First-principles data

With B3LYP, we obtain for Nowotny–Juza CdLiN a calculated band-gap energy of 0.58 eV.

With optB86b-vdW, we obtain for rutile germania (space group P4<sub>2</sub>/mnm, No. 136) (+1% biaxial strain in the (001) plane) a calculated band-gap energy of 1.37 eV. In experiments on unstrained GeO2 (rutile, P42/mnm), the optical gap is 5.35 eV (direct-allowed transition).

Calculations on tetragonal lithium calcium germanate (space group I-42m, No. 121) (+1.5% biaxial strain in the (001) plane) with HSEsol yield a calculated band-gap energy of 5.89 eV.

With GGA-PBE, we obtain for Pt2Si (space group I4/mmm) (+0.75% uniaxial strain along [100]) a calculated band-gap energy of 0.00 eV.

With GGA-PBEsol, we obtain for WRe (space group Pm-3m) a calculated band-gap energy of 0.00 eV.

With r2SCAN meta-GGA, we obtain for cubic perovskite CsHgF3 (space group Pm-3m) (at 2.5 GPa) (remark: doubtful) a calculated band-gap energy of 1.16 eV.

Calculations on wurtzite MgSe (space group P63mc) with HSE06@PBE yield a calculated band-gap energy of 3.57 eV. As measured, MgSe (zinc blende, F-43m) has a band gap of 4.05 eV (300 K).

With r²SCAN0, we obtain for half-Heusler ScPdSb (space group F-43m) a calculated band-gap energy of 1.17 eV. In the lab, it shows a band gap of 0.23 eV.

Calculations on vacancy-ordered double perovskite cesium tin(IV) chloride (space group Fm-3m, No. 225) with HSEsol yield a calculated band-gap energy of 3.98 eV. When it is measured, the band gap is 3.9 eV (vacancy-ordered double perovskite).

Calculations on CsCl-type cesium iodide with GGA-PBE yield a calculated band-gap energy of 3.88 eV. Experiment gives it a band gap of 6.14 eV (at 9 K, by three-photon spectroscopy, on a single crystal).

With HSE06 hybrid DFT, we obtain for rock salt sodium bromide (-1.5% biaxial strain in the (110) plane, other dimensions held) a calculated band-gap energy of 5.34 eV. Experiment gives unstrained NaBr (rock-salt, Fm-3m) a band gap of 7.5 eV (approximate).

Calculations on hexagonal C<sub>2</sub>TiW (space group P-6m2, No. 187) (on the lattice of WMoC2) with r2SCAN meta-GGA yield a calculated band-gap energy of 0.00 eV.